Task: estimate the PET-OMat-S (machine-learned potential) result for C15 CaPt2.
Answer: energy of formation -1.0 eV/atom

Q: What does PET-OMAD-S (machine-learned potential) give for Au5Ba (space group P6/mmm, No. 191) ([1-100] axis strained uniaxially by +3%)?
A: The volume is 22 Å³/atom.
Experimentally, unstrained Au5Ba (P6/mmm) has a volume of 21.23 Å³/atom (diffraction).

Q: What does GGA-PBEsol give for PZT 50/50 (Pb2ZrTiO6) (space group R3m, No. 160) (remark: without LO-TO splitting)?
A: The top optical phonon is 796 cm-1.

Task: estimate the SCC-DFTB (tight binding) result for silicon (Si) (space group R-3m, No. 166) (under an applied pressure of 10 GPa).
Answer: volume 16 Å³/atom
Experiment gives Si (Fd-3m) at ambient pressure a volume of 20.02 Å³/atom (298 K, diffraction).

Task: estimate the PET-OMat-S (machine-learned potential) result for Ag2CoMnO4 (space group I-4m2, No. 119).
Answer: lowest optical phonon at the zone centre (negative if imaginary) 69.68 cm⁻¹

Q: What does RPBE give for GaInSe2 (space group I222, No. 23)?
A: The volume is 29 Å³/atom.

Task: estimate the PBEsol+D3(BJ) result for ZnSiPSb (space group R3m) (on the lattice of ZnSiPBi).
Answer: density of states at the Fermi level 0.520 states/eV per atom and mean Fermi velocity 4.488 10⁵ m/s

Q: What does DFT-LDA give for Li2BiNbO6 (space group R3)?
A: The mean electron mass is 0.76 m_e.

Task: estimate the r²SCAN result for calcium fluoride (CaF2) (space group Fm-3m, No. 225) ([001]–[110] shear strain: +2.25%) (remark: without LO-TO splitting).
Answer: top optical phonon 332 cm-1
Experimentally, unstrained CaF2 (fluorite, Fm-3m) has a highest zone-centre phonon of 320 cm⁻¹ (Raman spectroscopy).

Task: estimate the GGA-PBE result for AsFeMn (space group P-62m, No. 189) (+1.5% equibiaxial strain in (10-10)).
Answer: largest spin moment on one atom 3.112 μB, energy relative to the unstrained cell 4.467 meV/atom and mean in-plane stress, positive in tension 3.507 GPa
Experimentally, unstrained AsFeMn (tetragonal, P4/nmm) has an ordered moment of 3.6 μB (for Mn, 290 K).

Task: estimate the RPBE result for lead scandium tantalate (Pb2ScTaO6) (space group Amm2, No. 38).
Answer: energy of formation -2.3 eV/atom

Q: What does optB88-vdW give for YNbCS (space group R3m) (on the lattice of ScNbCS)?
A: The calculated band gap is 0.0 eV.

Task: estimate the PET-OMat-S (machine-learned potential) result for CCo3Fe3Ga2 (space group P4mm, No. 99).
Answer: lowest optical phonon at the zone centre (negative if imaginary) 131.3 cm⁻¹

Task: estimate the Stillinger-Weber (force field) result for HgSe2Zn (space group R3m, No. 160) (+2% equibiaxial strain in (0001)) (remark: without LO-TO splitting).
Answer: top optical phonon 310 cm-1

Q: What does LAK give for Si9Sn (space group I-4m2, No. 119) (remark: doubtful: it includes the strain energy of another functional's geometry)?
A: The energy of formation is 0.1 eV/atom.

Task: estimate the PBE+D3 result for Al2NP (space group R3m) (+1% uniaxial strain along [11-20]).
Answer: calculated band gap 0.0 eV

Q: What does GGA-PBEsol give for wurtzite GaN (space group P63mc) (+3% biaxial strain in the (0001) plane, other dimensions held) (remark: without LO-TO splitting)?
A: The top optical phonon is 639 cm-1.
In the lab, unstrained GaN (P63mc) shows a highest zone-centre phonon of 692 cm⁻¹ (300 K, inelastic x-ray scattering).

Task: estimate the GGA-PBEsol result for CoO2Zn (space group P3m1, No. 156) (-2.4% equibiaxial strain in (0001)).
Answer: lattice constant a 3.110 Å, lattice constant c 16.07 Å, density 5.786 g/cm³, mean distance to the nearest neighbour 1.935 Å, shortest distance from Co to its first shell of neighbours 1.905 Å and longest distance from Co to its first shell of neighbours 1.953 Å

Task: estimate the r²SCAN result for F3LiMnO (space group P21, No. 4).
Answer: net moment 0.5 μB/atom

Task: estimate the GGA-PBE result for B20 CoSi (space group P213).
Answer: volume 11 Å³/atom

Task: estimate the DFT-LDA result for a two-dimensional structure of bismuth chloride (BiCl3) (in-plane uniaxial ε = +1.6%, ⊥ shortest lattice translation).
Answer: mean electron mass 0.69 m_e

Q: What does HSEsol give for Cd8Se7Te (space group C2/m, No. 12)?
A: The calculated band gap is 0.0 eV.

Task: estimate the PBE+D3(BJ) result for Mo3ReS8 (space group Pmm2, No. 25) (-4.5% equibiaxial strain in (010)).
Answer: longest distance from Mo to its first shell of neighbours 2.405 Å and strain normal to the (010) plane 1.969 %

Task: estimate the GGA-PBEsol result for BaCs2Si4 (space group Ima2, No. 46) (remark: doubtful: it includes the strain energy of another functional's geometry).
Answer: energy of formation -0.2 eV/atom